Computed values

* table salt (NaCl): GW (G0W0 from PBE) calculated smallest direct gap 8.130 eV; vs experimental value: band gap 9.0 eV
* BeZnS2 [P3m1, trigonal], uniaxial [0001] strain of +3%: HSE06@PBE calculated smallest direct gap 4.110 eV
* magnesium germanium nitride (MgGeN2) [R-3m, rhombohedral]: PBE0@PBE calculated smallest direct gap 4.891 eV; vs experimental value: MgGeN2 (Pna21): band gap 4.28 eV (film, optical transmittance)
* NaCl-type barium sulphide, at 6 GPa: GW (G0W0 from PBEsol) calculated smallest direct gap 3.133 eV; vs experimental value: BaS (NaCl type, Fm-3m) at ambient pressure: smallest direct gap 3.94 eV (single crystal, 2 K, direct gap at X point)
* InGaAlP3 [P3m1, trigonal], uniaxial [0001] strain of +0.8%: HSE06@PBE calculated smallest direct gap 1.931 eV
* rock-salt NaF [Fm-3m], +1% biaxial strain in the (001) plane: GW (G0W0 from PBE) calculated smallest direct gap 10.46 eV; vs experimental value: unstrained NaF (NaCl structure, Fm-3m): band gap 11.6 eV
* thallium bismuth ditelluride (TlBiTe2) [R-3m, rhombohedral]: PBE0 calculated smallest direct gap 1.051 eV
* In3AlN4 [R-3m]: WC calculated smallest direct gap 0.806 eV